* YAg3C (Pm-3m, #221): revPBE+SOC density of states N(E) averaged over approximately E_F ± 0.2 eV 0.737 states/eV per atom
* B2 IrAl (Pm-3m, #221): PET-OMAD-S (machine-learned potential) average volume per atom 13.4 Å3/atom
* GaSe, sheet, +1.2% biaxial strain in its plane: r²SCAN calculated energy band gap 2.15 eV
* Cd3SeTe2 (P3m1, #156): GGA-PBEsol E_form -0.42 eV per atom
* LiAgF2 (R-3m): GGA-PBEsol lattice parameter a 2.952 angstrom, lattice parameter c 18.63 angstrom, mass per unit volume 5.412 g/cm^3, average nearest-neighbour interatomic distance 2.017 angstrom
* SrHfCO (R3m, #160), biaxially strained by -0.8% in the (0001) plane: HSE06@PBE calculated energy band gap 1.76 eV
* antifluorite K2Te: HSE06@PBE calculated energy band gap 2.81 eV
* ordered MoS1.5Se0.5 (P3m1, #156), +1% strain along the [11-20] axis, no transverse cell relaxation: PBE+D3(BJ) strain energy 1.057 meV per atom, uniaxial stress (tension positive) 2.115 GPa
* chalcopyrite LiInTe2, biaxially strained by +3% in the (001) plane: GGA-PBEsol strain energy 4.483 meV per atom, mean in-plane normal stress in the tension-positive convention 0.648 GPa
* Nb3MoS8 (Cm), -2.4% biaxial strain in the (100) plane: PBE+D3(BJ) lattice parameter a 11.97 angstrom, lattice parameter b 3.186 angstrom, lattice parameter c 11.05 angstrom, mass per unit volume 5.035 g/cm^3, average nearest-neighbour interatomic distance 2.421 angstrom, shortest Nb–neighbor distance in the first coordination shell 2.400 angstrom
* LuTlPI (R3m, #160): PBE+D3 (remark: doubtful: it includes the strain energy of another functional's geometry) E_form -1.06 eV per atom
* half-Heusler TiPtGe (F-43m, #216): PET-OMat-S+D3(BJ) (machine-learned potential) longitudinal wave velocity of the polycrystalline aggregate 4.733 km/s, polycrystalline transverse sound velocity 2.211 km/s, θ_D from elastic constants 286.3 K
* ordered PtS0.5Se1.5 (P2/m, #10), -4.5% axial strain in the [010] direction: optB88-vdW calculated energy band gap 0.00 eV
* VMn2 (P63/mmc): DFT-LDA (remark: doubtful: the average over energy may be far from the value at the Fermi level itself, and can even change the other way) density of states N(E) averaged over approximately E_F ± 0.4 eV 1.477 states/eV per atom
* In2GaP2As (Imm2, #44), biaxially strained by -0.75% in the (001) plane: PBE+D3 average volume per atom 25.0 Å3/atom
* Co3S4 (Fd-3m), -0.75% uniaxial strain along [001]: GGA-PBEsol average volume per atom 13.6 Å3/atom [measured: unstrained Co3S4 (Fd-3m): volume 14.91 Å³/atom (diffraction)]
* α-quartz SiO2 (P3121), at 5 GPa: GGA-PBE lowest zone-center optical phonon frequency (negative if imaginary) 137.5 cm^-1
* ScAlO3 (R3c, #161): RPBE harmonic mean of the directional hole effective masses 1.125 m_e
* Hf2TiS6 (P-3m1, #164), (0001) biaxial strain, ε_∥ = +1.6%, ε_⊥ = 0: GLLB-SC calculated energy band gap 0.95 eV
* L12 Pd3Fe: GGA-PBE magnetic moment 1.08 μB per atom [measured: saturation moment per atom 1.09 μB (Cu3Au type, 0 K, ordered state)]
* dhcp Al (P63/mmc), +2% biaxial strain in the (0001) plane: CHGNet 0.3.0 (machine-learned potential) lowest zone-center optical phonon frequency (negative if imaginary) 42.78 cm^-1
* TiGeO4 (Cmmm), at 5 GPa: rev-vdW-DF2 calculated minimum direct energy gap 1.231 eV
* Ca2CoGe2O7 (P-421m, #113): PBE+U largest single-site spin moment (m_max) 2.690 μB
* TaPdGe (P4/nmm, #129): MACE-MPA-0 (machine-learned potential) E_form -0.31 eV per atom